crystal & symmetry & case & theory & result & experimental value \\
\hline
CsGaSe3 & P21/c & - & r2SCAN+rVV10 & formation energy -0.9 eV per atom & - \\
GeTe & P41 & no spin & r2SCAN+rVV10 & volume 27 Å³ per atom & GeTe (Fm-3m): volume = 26.81 Å³/atom (diffraction) \\
orthorhombic K$_2$NbO$_2$N & Cmc2$_1$ & - & r2SCAN+rVV10 & magnetic moment 0.0 μB per atom & - \\
monoclinic Ca$_2$ThHfAs$_4$ & P2/m & - & HSE & calculated band gap 0.0 eV & - \\
monoclinic Sr$_{13}$Sn$_5$Te$_{18}$ & Cm & gap: HSE06, wavelength: 589, thickness: 500 & r2SCAN+rVV10 & calculated Kane energy of the transition across the least direct gap 1.70 eV & - \\
monoclinic Zr$_3$TiO$_8$ & Pc & - & r²SCAN & bulk modulus 197 GPa & - \\
orthorhombic Nb$_3$GeC & Cmcm & - & GGA-PBEsol & magnetic moment 0.0 μB per atom & - \\
monoclinic Ga$_2$GeO$_5$ & C2/c & - & r²SCAN & formation energy -2.0 eV per atom & - \\
tetragonal Ba$_4$Sb$_2$O & I4mm & - & evGW0 from r2SCAN & least direct gap by evGW0 1.65 eV & - \\
half-Heusler MgPdSb & - & - & GGA-PBE & formation energy -0.6 eV per atom & - \\
orthorhombic ZnInPS & Pmn2$_1$ & - & HSE & volume 23 Å³ per atom & - \\
tetragonal Li$_2$CoBeP$_2$ & P$\bar{4}$m2 & - & r²SCAN & formation energy -0.6 eV per atom & - \\
cubic YNi$_4$In & F$\bar{4}$3m & element: Ni & r²SCAN & mean screening shift of Ni 2p3/2 -0.26 eV & - \\
trigonal BaMg$_2$RhH$_8$ & P$\bar{3}$m1 & - & r2SCAN+rVV10 & spin polarisation of the current, negative for the minority spin 0.0 %; root-mean-square Fermi velocity 5.40 10⁵ m/s; lowest plasma frequency of any direction 2.95 eV; resistivity times mean free path 30.6 10⁻¹⁶ Ω m²; resistivity times mean free path, along the best axis 28.8 10⁻¹⁶ Ω m²; resistivity times mean free path, along the worst axis 31.6 10⁻¹⁶ Ω m² & - \\
K3NaCl4 & P4/mbm & - & r²SCAN & density 1.99 g/cm³; cohesive energy 3.27 eV/atom & - \\
cubic LaMgZn$_2$ & Fm$\bar{3}$m & - & phonons alone in r2SCAN, at 300 K & mean free path of electrons at 300 K in r2SCAN 8.1 nm & - \\
YZnSbTe & R3m & - & HSE & calculated band gap 0.1 eV & - \\
orthorhombic zirconium tetrachloride & Cmmm & - & r2SCAN+rVV10 & volume 27 Å³ per atom & ZrCl4 (P2/c): volume = 27.82 Å³/atom (diffraction) \\
orthorhombic calcium zirconate & Pnma & - & GGA-PBEsol & formation energy -3.4 eV per atom & formation enthalpy = -1767 kJ/mol (298 K, Kubaschewski's thermochemical tables) \\
ZnSc$_2$S$_4$ thiospinel & - & - & r²SCAN & electron effective mass 0.33 electron masses & - \\
tetragonal LiTc$_2$B$_2$ & P4/mbm & - & isotropic Eliashberg theory in PBEsol & superconducting temperature by isotropic Eliashberg theory 0.0 K & - \\
tetragonal Ba$_2$LuCuO$_4$ & P4/mmm & - & HSE & calculated least direct gap 3.39 eV & - \\
tetragonal NaSi$_2$BO$_6$ & P4$_3$ & - & r²SCAN & static dielectric constant 6 & - \\
Y3IrI3 & P21/m, no. 11 & - & r2SCAN+rVV10 & spin polarisation of the current, negative for the minority spin 0.0 %; root-mean-square Fermi velocity 2.59 10⁵ m/s; lowest plasma frequency of any direction 0.35 eV; resistivity times mean free path 61.1 10⁻¹⁶ Ω m²; resistivity times mean free path, along the best axis 29.5 10⁻¹⁶ Ω m²; resistivity times mean free path, along the worst axis 626.5 10⁻¹⁶ Ω m² & - \\